Computed values

formula, space group, case, functional, remark, result, lab value
BaMgC2O6, R-3c, -, HSE06@PBE, -, theoretical minimum direct band gap 6.527 eV, -
MgO, Fm-3m, -, r2SCAN meta-GGA, -, a-axis length 4.195 Å; density ρ 3.627 g/cm3; mean nearest-neighbor separation 2.097 Å; shortest center-to-vertex distance in the O coordination polyhedron 2.097 Å; longest O–X distance (X = first-shell neighbor) 2.097 Å, "a = 4.212 Å (powder, 298 K, fine-grained sample, X-ray camera), density = 3.58 g/cm³ (Irtran 5)"
O₉Sr₃Ti₂Zr, "P4/mmm, tetragonal", "+2% biaxial strain parallel to (110), zero out-of-plane strain", GGA-PBEsol, -, elastic strain energy 11.88 meV per atom; half-trace of the in-plane stress tensor (compression negative) 7.548 GPa, -
Ag₉AuIn₂, "P4/mmm, tetragonal", -, MACE-MPA-0 (machine-learned potential), -, V/N 18.6 Å^3/atom, -
Al₂GaLuO₆, "R3, rhombohedral", -, SevenNet-l3i5 (machine-learned potential), -, second-order elastic constant C44 79.76 GPa; Hill-averaged Poisson ratio 0.297; longitudinal wave speed c_L in a polycrystal 6.813 km/s; aggregate shear-wave velocity V_S 3.664 km/s; Debye temperature derived from elastic moduli 561.9 K, -
4H-germanium, -, (0001)-plane biaxial strain: +4.5%, CHGNet 0.3.0 (machine-learned potential), -, V/N 24.2 Å^3/atom, "unstrained Ge (Fd-3m): volume = 22.64 Å³/atom (298 K, diffraction)"
HgS₂Zn, "R3m, rhombohedral", (0001)-plane biaxial strain: +2%, DFT-LDA, -, V/N 22.2 Å^3/atom, -
GeMnPV₂, "P6₃/mmc, hexagonal", -, GGA-PBE, -, E_form -0.33 eV per atom, -
Cu₂GaMnTe₄, "I4̄, tetragonal", (001)-plane biaxial strain: -0.8%, GGA-PBEsol, -, a-axis length 5.891 Å; lattice parameter c 12.12 Å; density ρ 6.016 g/cm3; mean nearest-neighbor separation 2.553 Å; shortest center-to-vertex distance in the Ga coordination polyhedron 2.633 Å; longest Ga–X distance (X = first-shell neighbor) 2.633 Å, -
C₃Hf₂NZr₂, "R3̄m, rhombohedral", -, DFT-LDA, -, theoretical VBM–CBM gap 0.00 eV, -
CsRe2P2, I4/mmm, on the lattice of CsMn2P2, GGA-PBEsol, -, electronic density of states near the Fermi level (within about 0.2 eV) 0.683 states/eV per atom, -
PtSe₆SnZr, "R3, rhombohedral", "+1.6% biaxial strain parallel to (0001), zero out-of-plane strain", rev-vdW-DF2, -, theoretical VBM–CBM gap 0.28 eV, -
AsIn₂P, "P4̄m2, tetragonal", -, DFT-LDA, -, V/N 26.0 Å^3/atom, -
SSeSn, -, "2D sheet, ε_biax = +3% in plane", GGA-PBE, -, mean nearest-neighbor separation 2.690 Å; vertical distance between the top and bottom atoms 2.997 Å; shortest center-to-vertex distance in the Sn coordination polyhedron 2.661 Å; longest Sn–X distance (X = first-shell neighbor) 2.748 Å, -
stishovite (silica), -, -3.6% uniaxial deformation along [110], DFT-LDA, -, theoretical minimum direct band gap 6.003 eV, "unstrained SiO2 (P42/mnm): optical gap = 8.75 eV (single crystal, 290 K, optical absorption threshold)"
A-lanthanum oxide, -, (0001)-plane biaxial strain: +1.5%, GGA-PBEsol, -, ε_⊥ (normal to the (0001) plane) -1.958 %, -
AlInN₄Sc₂, "Pmmm, orthorhombic", 10 GPa, GGA-PBEsol, -, longest Sc–X distance (X = first-shell neighbor) 2.206 Å; volume change -4.271 %, -
InN₂Sc, "P3m1, trigonal", -, GGA-PBE, doubtful, hole effective mass m_h* harmonically averaged over directions 0.545 m₀, -
Cu2CoSnS4, C2, -, PET-OMat-S (machine-learned potential), -, Debye temperature derived from elastic moduli 314.6 K, "Cu2CoSnS4 (stannite, I-42m): Debye temperature = 276.4 K (ceramic, 97% dense, 300 K, from elastic constants, ultrasonic)"
MoS₈V₂W, "Pmm2, orthorhombic", (010)-plane biaxial strain: -0.75%, PBE+D3(BJ), -, a-axis length 3.122 Å; unit-cell edge length b 11.80 Å; lattice parameter c 5.419 Å; density ρ 5.306 g/cm3; mean nearest-neighbor separation 2.351 Å; shortest center-to-vertex distance in the Mo coordination polyhedron 2.381 Å, -
KNaNiF4, Fmm2, -, r2SCAN meta-GGA, -, E_form -2.68 eV per atom, -
CoMgMo₂O₈, "C2/m, monoclinic", -, PBE+U, -, E_form -2.16 eV per atom, -
O₉Pb₃Ti₂Zr, "P4mm, tetragonal", -, MACE-MPA-0 (machine-learned potential), -, minimum optical phonon frequency ω_min at the Γ point (imaginary modes negative) 16.36 cm⁻¹, -
Mg2B, P42/mnm, -, GGA-PBE, -, density ρ 1.867 g/cm3; mean nearest-neighbor separation 2.338 Å; a-axis length 5.784 Å; lattice parameter c 3.160 Å; average distance from the Mg site to its 3 nearest neighbors 2.352 Å, -